{"formula": "strontium copper germanide Sr₃Cu₄Ge₄", "sg": "Immm", "case": "(114) facet", "xc": "DFT (r2SCAN)", "surface energy σ [J/m²]": 0.7}
{"formula": "Ge(SeO₃)₂", "sg": "P2₁/c", "xc": "hybrid DFT (HSE06)", "calculated direct gap Eg^dir [eV]": 5.79, "calculated Eg (with SOC) [eV]": 5.76, "density [g/cm³]": 4.20, "energy above the lowest-energy combination of other phases [meV per atom]": -66, "measured": "band gap = 5.27 eV (powder, optical diffuse reflectance), density = 4.336 g/cm³ (α, monoclinic, single crystal, X-ray density from lattice parameters)"}
{"formula": "barium niobium oxide Ba₃Nb₂O₇", "sg": "I4/mmm", "xc": "hybrid DFT (HSE06)", "enthalpy of formation [eV atom⁻¹]": -2.9}
{"formula": "ruthenium gallium bismuth phosphide RuGa₁₅Bi₈P₈", "sg": "P1", "case": "(111̄) facet", "xc": "DFT (r2SCAN)", "surface energy σ [J/m²]": 0.6}